Simulation summary

## pyrite-type palladium diselenide
MACE-MPA-0 (machine-learned potential) results
volume: 20 Å³ per atom
measured: PdSe2 (Pbca): volume = 21.20 Å³/atom (diffraction)

## cuprostibite (dicopper antimonide), (100) surface, 9.9 Å thick
DFT-PBEsol results
density of states within about 0.2 eV of the Fermi level: 0.291 states/eV per atom

## SnGeSi4O12 (#21)
DFT-PBE results
volume: 16 Å³ per atom

## zinc telluride (#186)
DFT-PBEsol results
formation energy: -0.4 eV per atom
measured: ZnTe (F-43m): formation enthalpy = -119 kJ/mol (at 298 K)

## 1T-HfS2 (P-3m1), neutral S vacancy, 27-atom cell, Hf-rich
DFT (LDA) results
remark: doubtful: it includes the strain energy of another functional's geometry
formation energy: 1.2 eV

## TaNb3AsP3(010) (#8), 6.7 Å thick
DFT-PBE results
mean distance to the nearest neighbour: 2.472 Å
distance between the film's outermost nuclei: 5.478 Å
shortest distance between two atoms: 2.392 Å

## HFeSe2(100) (#62), 6.0 Å thick
DFT-PBEsol results
remark: doubtful
surface energy: 0.5 J/m²

## TiSiC2 (P3m1), neutral Si vacancy (site 2 of 2), under -1.5% of biaxial strain in the (0001) plane (on the ordered crystal's own axes), 32-atom cell, from the pure elements
DFT-PBEsol results
remark: doubtful: the cell, or its vacuum, may be too small for this result
formation energy: 6.2 eV

## β-tin(IV) nitride
DFT-PBE results
elastic constant C44: 33.16 GPa
Poisson's ratio (Hill average): 0.355
Vickers hardness (empirical estimate): 5.201 GPa
longitudinal speed of sound in a polycrystal: 5.184 km/s
transverse speed of sound in a polycrystal: 2.459 km/s
elastic Debye temperature: 319.3 K
measured: Sn3N4 (γ, spinel, Fd-3m): Vickers hardness = 11 GPa

## yttrium pyrogermanate (#12)
DFT-PBEsol results
mean distance from Ge to its 4 nearest neighbours: 1.758 Å

## Mg2SnSiN4 (Pc)
PET-OMAD-S (machine-learned potential) results
volume: 12 Å³ per atom

## Ti2CN(10-10) (#166), 5.2 Å thick
optB86b-vdW results
work function: 4.2 eV

## B2CS (R3m), (11-20) surface, 5.8 Å film
DFT-PBEsol results
electron affinity: 4.2 eV

## FeMoAs2 (Pmn21)
DFT-r2SCAN results
density of states within about 0.2 eV of the Fermi level: 0.462 states/eV per atom
spin polarisation near the Fermi level: -24.16 %
largest spin moment on one atom: 2.419 μB

## Ti3TlN (Pm-3m), neutral N vacancy, 35-atom cell, from the pure elements
DFT-PBE results
formation energy: 3.7 eV

## In4GaSbAs4 (#44)
DFT-PBEsol results
mean distance from As to its 4 nearest neighbours: 2.619 Å

## MoAl5 (P6322), neutral Mo vacancy, 48-atom cell
DFT-r2SCAN results
mean outward shift of the defect site's first shell of neighbours: 0.006 Å
largest shift of a host atom: 0.054 Å

## CuGaTe2 (R-3m), (11-20) surface, 8.1 Å film
RPBE results
work function: 4.7 eV

## GaAl4PAs4(11-20) (#160), 6.0 Å thick
PBEsol0 results
calculated band gap: 1.6 eV

## ordered W0.5Mo0.5N (#194), point defect V_N (q = 0), 32-atom cell, μi = μi(pure element)
DFT-PBEsol results
formation energy: 1.4 eV

## TaNb2W3C5 (#8)
DFT (LDA) results
calculated band gap: 0.0 eV

## Na3AlGeSe (Ima2), (010) surface, 20.6 Å film
DFT-PBEsol results
calculated band gap: 0.4 eV

## CrFeO3 (#148), point defect Co_Fe, site fraction 1/8
DFT-r2SCAN results
substitution energy: 1.3 eV

## Ti4MoN5 (C2/m), neutral N vacancy (next to 2 Mo and 4 Ti), 30-atom cell
DFT-r2SCAN results
density of states within about 0.4 eV of the Fermi level: 0.379 states/eV per atom

## Pb4SO3, sheet
SCAN results
remark: doubtful: it includes the strain energy of another functional's geometry
formation energy: -0.9 eV per atom

## elemental silver(001) (#225), 16.2 Å thick
PBE+D3 results
calculated band gap: 0.0 eV
measured: bulk Ag (Fm-3m): band gap = 0 eV (a metal, no gap)

## Si2GeC (#115)
GFN1-xTB (tight binding) results
density of states within about 0.4 eV of the Fermi level: 0.111 states/eV per atom
energy of mixing from Ge3C and Si3C in the P-4m2 structure: -238.8 meV/atom

## IrRhPd2(010) (#12), 8.1 Å thick
DFT-PBEsol results
density of states within about 0.2 eV of the Fermi level: 1.615 states/eV per atom

## In4Ga2P3Sb3 (P3m1), Ti substituting for Ga (next to 4 P), 16.7% Ti
DFT-PBEsol results
lattice constant a: 4.283 Å
lattice constant c: 21.13 Å
mean distance from the doped site to its 4 nearest neighbours: 2.504 Å
change in volume per atom: -0.080 %

## BeZnO2 (I-42d), (110) surface, 9.1 Å film
DFT-PBE results
ionization energy: 6.3 eV

## In2AlAsSb2 (#156)
DFT-PBEsol results
volume: 31 Å³ per atom

## Si8GeCSn6 (#8)
PET-MAD-S 1.6 (machine-learned potential) results
shear modulus (Hill average): 34.00 GPa
Young's modulus (Hill average): 87.37 GPa
highest zone-centre vibration of the computed cell: 545.2 cm⁻¹
Poisson's ratio (Hill average): 0.285
Vickers hardness (empirical estimate): 5.134 GPa
longitudinal speed of sound in a polycrystal: 5.032 km/s